First-principles data

Crystal, Space group, System, Theory, Remark, Result, lab value
Ni4TiSiO8, F-43m, -, DFT-PBEsol, -, maximum atom-resolved spin moment 1.514 μB, -
Mg3La3TlGa2, P3, "neutral La(Mg) center, supercell of 27 atoms", PBEsol0, -, maximum atom-resolved spin moment 0.167 μB, -
EuGaAl2As, P3m1, -, DFT-PBEsol, -, maximum atom-resolved spin moment 6.665 μB, -
Li3BN2, I41/amd, "C(N) center, 1 in every 8 substituted", DFT-PBEsol, -, maximum atom-resolved spin moment 0.281 μB, -
grattarolaite (Fe3PO7), R3m, -, DFT-r2SCAN, not the ground state, maximum atom-resolved spin moment 4.165 μB, "ordered moment = 4.14 μB (rhombohedral, for Fe, neutron powder diffraction)"
Zn5SSe2Te2, Cm, "neutral Va(Zn) center (next to 4 Te), supercell of 30 atoms", WC, -, maximum atom-resolved spin moment 0.023 μB, -
VNbMo2O10, P4mm, -, PW91, -, maximum atom-resolved spin moment 0.601 μB, -
perovskite LuCrO3(100) surface, -, 5.5 Å thick film, DFT-PBEsol, not the ground state, maximum atom-resolved spin moment 2.185 μB, -
Mn2SSe, R-3m, -, DFT-PBEsol, -, maximum atom-resolved spin moment 3.906 μB, -
AlAs, -, "neutral Al(As) center, supercell of 54 atoms", DFT (LDA), -, maximum atom-resolved spin moment 0.152 μB, -
face-centered cubic Sr, -, "La(Sr) center, dopant: La, 6.25%", DFT-PBE, -, maximum atom-resolved spin moment 0.312 μB, -
MoOS, F-43m, -, DFT-HSE06, -, maximum atom-resolved spin moment 1.885 μB, -
HfSnO4, I41md, "N substituting for O (next to 2 Hf and 1 Sn), 12.5% N", DFT-PBEsol, doubtful, maximum atom-resolved spin moment 0.536 μB, -
MgMnZn2Cl8, -, 2D slab, DFT (LDA), -, maximum atom-resolved spin moment 4.389 μB; mixing energy relative to isostructural MnZnCl4 and MgZnCl4 sheets -0.663 meV per atom, -
MnVO4, Cmmm, -, DFT-HSE06, -, maximum atom-resolved spin moment 2.730 μB, -
BiMn2SbO6, R3, -, DFT-PBEsol, -, maximum atom-resolved spin moment 3.649 μB, -